## t-barium tetrafluorostannate
r2SCAN meta-GGA results
atomic volume: 17.4 Å^3/atom

## monoclinic S₄Sc₂Th in C2/m, No. 12
r2SCAN meta-GGA results
magnetic moment per atom: 0.00 μB/atom

## cubic potassium hexafluoroniobate in F-43m, No. 216
PBE0 results
ΔH_f: -3.25 eV/atom

## Rb2Zr(BO3)2 in R-3m
r2SCAN meta-GGA results
D_calc: 4.13 g/cm^3
energy above the lowest-energy combination of other phases: -26 meV/atom
cohesive energy: 6.15 eV/atom

## VMoNF5 in Pc
r2SCAN+rVV10 results
theoretical VBM–CBM gap: 0.46 eV

## spinel zinc ferrite
r2SCAN+U results
ΔH_f: -1.71 eV/atom
experiment: formation enthalpy -1171 kJ/mol (cubic)

## orthorhombic GdRh₃Si₂ in Imma, No. 74
DFT (PBE) results
maximum local magnetic moment: 6.96 Bohr magnetons
net magnetization: 0.85 T
spin polarization ratio at the Fermi energy (absolute value): 5 %
energy gain of the FM state over the most stable alternative spin configuration: 3 meV per magnetic atom

## monoclinic Mo₃O₆RbS₂ in C2/m, No. 12
r2SCAN meta-GGA results
atomic volume: 23.0 Å^3/atom

## monoclinic AlGd₂Ge₆ in C2/m, No. 12
r2SCAN meta-GGA results
ΔH_f: -0.43 eV/atom

## tetragonal lanthanum oxyiodide in P4/nmm, No. 129
r2SCAN+rVV10 results
D_calc: 5.94 g/cm^3
energy above the lowest-energy combination of other phases: -183 meV/atom
cohesive energy: 5.95 eV/atom

## trigonal LiMnTe₂ in P3m1, No. 156
r2SCAN meta-GGA results
atomic volume: 30.5 Å^3/atom

## bcc chromium
DFT (PBE) results
atomic volume: 11.8 Å^3/atom
experiment: volume 11.99 Å³/atom (diffraction)

## FeTeBr7 in P1
r2SCAN+rVV10 results
magnetic moment per atom: 0.00 μB/atom

## rhombohedral KN₂Ta in R-3m, No. 166
DFT (PBE) results
ΔH_f: -0.79 eV/atom

## rhombohedral C₂MoV in R-3m, No. 166
r2SCAN meta-GGA results
D_calc: 7.36 g/cm^3
cohesive energy: 6.58 eV/atom
N(E_F): 0.55 per eV per atom

## tetragonal BBa₃N₃ in P4/mmm, No. 123
HSE06 hybrid DFT results
theoretical smallest direct band-gap energy E_g,dir: 1.38 eV

## rhombohedral Cs₂F₆LuRb in R-3, No. 148
HSE06 hybrid DFT results
atomic volume: 22.5 Å^3/atom

## rutile osmium dioxide
DFT (PBEsol) results
ΔH_f: -0.98 eV/atom
experiment: formation enthalpy -70.4 kcal/mol (298 K)

## Cs3NiS3 in P63/m
r2SCAN meta-GGA results
ΔH_f: -0.95 eV/atom

## LuBiWO6 in P21
HSE06 hybrid DFT results
ΔH_f: -2.30 eV/atom

## AgAlO2 in Pna21
r2SCAN meta-GGA results
D_calc: 5.44 g/cm^3
energy above the lowest-energy combination of other phases: 83 meV/atom
cohesive energy: 5.14 eV/atom

## Ca2NiTeO6 in P21/c
r2SCAN+U results
maximum local magnetic moment: 1.71 Bohr magnetons
net magnetization: 0.00 T
energy gain of the FM state over the most stable alternative spin configuration: -5 meV per magnetic atom

## Mg3ZnSe4 in P-43m
r2SCAN+rVV10 results
atomic volume: 25.1 Å^3/atom

## Zr3O5(SO4) in P-3
r2SCAN meta-GGA results
theoretical VBM–CBM gap: 4.70 eV